trigonal ordered In0.25Ga0.75Se [P3m1], uniaxially strained by +2.4% along [11-20]
functional: r²SCAN+rVV10
volume: 25.9 Å³/atom

orthorhombic Si2GeO6 [C222], +2% isotropic strain within the (010) plane
functional: PET-MAD-S 1.6 (machine-learned potential)
energy relative to the unstrained cell: 6.729 meV/atom
mean in-plane stress, positive in tension: 3.645 GPa

rhombohedral Hf2Si [R-3m], keeping the Ti2Si lattice
functional: DFT-LDA
density of states within about 0.2 eV of the Fermi level: 0.329 states/eV per atom

Na3AsSe4 [P-421c], +0.75% biaxial strain in the (001) plane
functional: GGA-PBEsol
strain normal to the (001) plane: -0.647 %

monoclinic SnGeSi2O8 [Pm], -1.5% isotropic strain within the (001) plane
functional: GGA-PBEsol
volume: 9.1 Å³/atom

ScB3N4 [C2/m]
functional: r²SCAN+D3(BJ)
mean distance from the Sc site to its 3 nearest neighbours: 2.133 Å

MnCoNi6 [Pmm2]
functional: MEAM (force field)
volume: 11.2 Å³/atom

cubic ordered CdS0.75Se0.25 [P-43m], under uniaxial strain of +2% in the [110] direction, other dimensions fixed
functional: PET-OMAD-S (machine-learned potential)
energy relative to the unstrained cell: 2.657 meV/atom
uniaxial stress, positive in tension: 1.651 GPa

tetragonal Ba2Ti2Co2As4O [I4/mmm], +2.4% biaxial strain parallel to (001), zero out-of-plane strain
functional: GGA-PBE
density of states within about 0.4 eV of the Fermi level: 0.685 states/eV per atom
spin polarisation near the Fermi level: 3.95 %
largest spin moment on one atom: 0.642 μB
energy relative to the unstrained cell: 14.09 meV/atom
mean in-plane stress, positive in tension: 4.583 GPa

rhombohedral Ti2Pt2GeSi [R3m]
functional: GGA-PBE
calculated band gap: 0.87 eV

rhombohedral TaSi7C8 [R3m], uniaxially strained by +0.8% along [0001]
functional: GGA-PBE
mean transverse strain: -0.099 %

rhombohedral KYS2 [R-3m], uniaxially strained by -1.5% along [1-100]
functional: GGA-PBE
remark: without LO-TO splitting
highest zone-center phonon: 267 cm-1

Pb2SnS2Se [Imm2], +1% uniaxial strain along [100]
functional: GGA-PBEsol
energy relative to the unstrained cell: 0.437 meV/atom
uniaxial stress, positive in tension: 0.612 GPa

Au2P3 [C2/m], +1.5% uniaxial strain along [001]
functional: HSE
remark: doubtful: the gap is so narrow that the bands may be crossed or inverted
calculated smallest direct gap: 0.566 eV

trigonal Pt3SSe5 [P3m1], +1% isotropic strain within the (0001) plane
functional: PBE+D3(BJ)
lattice constant a: 3.779 Å
lattice constant c: 14.11 Å
density: 9.633 g/cm³
mean distance to the nearest neighbour: 2.511 Å
shortest distance from Pt to its first shell of neighbours: 2.460 Å
longest distance from Pt to its first shell of neighbours: 2.528 Å

InTe, 2D form
functional: SevenNet-l3i5 (machine-learned potential)
lowest optical phonon at the zone centre (negative if imaginary): 22.28 cm⁻¹

Sr2ZnN2 [I4/mmm], +1% biaxial strain in the (100) plane
functional: GGA-PBEsol
lattice constant c: 12.84 Å
density: 4.725 g/cm³
mean distance to the nearest neighbour: 2.118 Å
shortest distance from Zn to its first shell of neighbours: 1.832 Å
longest distance from Zn to its first shell of neighbours: 1.832 Å
strain normal to the (100) plane: -0.559 %
measured: unstrained Sr2ZnN2 (I4/mmm): a = 3.857, c = 12.935 Å (diffraction)

rhombohedral YLuO3 [R3c]
functional: MACE-MPA-0 (machine-learned potential)
formation energy: -3.75 eV/atom

rhombohedral TiV3O6 [R3]
functional: GGA-PBEsol
magnetic moment: 0.12 μB/atom

InSb3S6, 2D form
functional: PET-OMAD-S (machine-learned potential)
formation energy: -0.33 eV/atom

cubic BaCaTi2O6 [Fm-3m], +3% isotropic strain within the (110) plane
functional: PET-OMAD-S (machine-learned potential)
lowest optical phonon at the zone centre (negative if imaginary): -241.4 cm⁻¹

trigonal Hf2ZrVS8 [P-3m1]
functional: PBE+D3(BJ)
volume: 20.4 Å³/atom

monoclinic SiWO5 [Pm], +1.5% biaxial strain parallel to (001), zero out-of-plane strain
functional: MACE-MPA-0 (machine-learned potential)
energy relative to the unstrained cell: 2.073 meV/atom
mean in-plane stress, positive in tension: 1.507 GPa

α-GeTe [R3m]
functional: PW91
volume: 27.9 Å³/atom
measured: GeTe (Fm-3m): volume 26.81 Å³/atom (diffraction)